When HoCrP2 in P4/nmm is calculated with PBE, the ΔE_f is -0.91 eV/atom.

When trigonal C₃NbTaTi in P3̄m1, no. 164 (P-3m1 order with 33% unlike pairs) is calculated with PBE, the ΔE_f is -0.75 eV/atom.

When Pb2TeO5 in C2/c is calculated with LAK (remark: doubtful: it includes the strain energy of another functional's geometry), the ΔE_f is -1.45 eV/atom.

When orthorhombic C₄Ta₃Ti in Pmmm, no. 47 is calculated with PBE, the ΔE_f is -0.76 eV/atom.

When trigonal AlGaNP in P3m1, no. 156 is calculated with PBEsol+D3(BJ) (remark: doubtful: it includes the strain energy of another functional's geometry), the ΔE_f is -0.48 eV/atom.

When orthorhombic As₂MnO₁₀V₂ in Fdd2, no. 43 is calculated with PBE+U, the ΔE_f is -2.03 eV/atom.

When tetragonal O₆Pb₂SnTi in I4mm, no. 107 is calculated with SevenNet-l3i5 (machine-learned potential), the ΔE_f is -1.83 eV/atom.

When tetragonal EuHfO₂S in P4/mmm, no. 123 is calculated with PBEsol, the ΔE_f is -2.79 eV/atom.

When hexagonal Hf₃P₂S₃ in P6̄2m, no. 189 is calculated with PBE (remark: doubtful: it includes the strain energy of another functional's geometry), the ΔE_f is -1.13 eV/atom.

When monoclinic Hf₃Si₈Zr in Cm, no. 8 is calculated with SevenNet-l3i5 (machine-learned potential), the ΔE_f is -0.59 eV/atom.

We ran MS2 on hexagonal SiSn in P6₃mc, no. 186 (remark: doubtful: it includes the strain energy of another functional's geometry) and found that its ΔE_f is 0.20 eV/atom.

When monoclinic Mo₂S₇SeW₂ in Pm, no. 6 is calculated with LDA (remark: doubtful: it includes the strain energy of another functional's geometry), the ΔE_f is -1.00 eV/atom.

We ran PBE on tetragonal La₂O₆ScTi in P4/mmm, no. 123 and found that its ΔE_f is -3.26 eV/atom.

When monoclinic Pt₂S₈SnZr in P2, no. 3 is calculated with rev-vdW-DF2, the ΔE_f is -0.76 eV/atom.

We ran PBEsol on trigonal GaIn₂P₃ in P3m1, no. 156 and found that its ΔE_f is -0.24 eV/atom.

We ran MACE-MPA-0 (machine-learned potential) on Cs2InTiH6 in Fm-3m and found that its ΔE_f is -0.07 eV/atom.

We ran PBEsol on monoclinic Bi₄Nb₃Ta in C2, no. 5 and found that its ΔE_f is 0.31 eV/atom.

We ran LDA on trigonal MoReS₃Se in P3m1, no. 156 (remark: doubtful: it includes the strain energy of another functional's geometry) and found that its ΔE_f is -0.68 eV/atom.

When rhombohedral BiGaSe₂Te in R3m, no. 160 is calculated with optB88-vdW (remark: doubtful: it includes the strain energy of another functional's geometry), the ΔE_f is -0.31 eV/atom.

When Cr3Pt in P63/mmc is calculated with revTPSS, the ΔE_f is 0.05 eV/atom.

When trigonal MoSe₂V in P3̄m1, no. 164 is calculated with PBE (remark: doubtful), the ΔE_f is -0.21 eV/atom.

We ran r²SCAN on trigonal MoPtTe₄ in P3̄m1, no. 164 (remark: doubtful: it includes the strain energy of another functional's geometry) and found that its ΔE_f is -0.21 eV/atom.

We ran r²SCAN on trigonal CS₈Si₂Sn in P3m1, no. 156 (remark: doubtful: it includes the strain energy of another functional's geometry) and found that its ΔE_f is 0.19 eV/atom.

When rhombohedral LiNaO₆Ta₂ in R32, no. 155 is calculated with PBE (remark: doubtful: it includes the strain energy of another functional's geometry), the ΔE_f is -2.74 eV/atom.

When monoclinic GeSi₃Ti₄ in P2/m, no. 10 is calculated with PBE (remark: doubtful: it includes the strain energy of another functional's geometry), the ΔE_f is -0.50 eV/atom.

We ran PET-MAD-S 1.6 (machine-learned potential) on InAl3N4 in P3m1 and found that its ΔE_f is -1.18 eV/atom.

When rhombohedral NiZn in R3̄m, no. 166 (started as C2/m) is calculated with r²SCAN (remark: doubtful: it includes the strain energy of another functional's geometry), the ΔE_f is -0.12 eV/atom.

When tetragonal CdS₄Sn₃ in P4mm, no. 99 is calculated with rev-vdW-DF2, the ΔE_f is -0.41 eV/atom.

As measured, O4TaY (M' monoclinic, P2/c) has a formation enthalpy of -2067 kJ/mol (powder, 298 K, oxide melt solution calorimetry with literature oxide enthalpies). When orthorhombic O₄TaY in Pbcn, no. 60 is calculated with PBE, the ΔE_f is -3.10 eV/atom.

We ran rev-vdW-DF2 on olivine-type CoLiO₄P and found that its ΔE_f is -1.98 eV/atom.

When InBiFe2O6 in R3 is calculated with revTPSS (remark: doubtful: it includes the strain energy of another functional's geometry), the ΔE_f is -1.30 eV/atom.

When Mn6RuPd in P-6m2 is calculated with PBEsol, the ΔE_f is -0.01 eV/atom.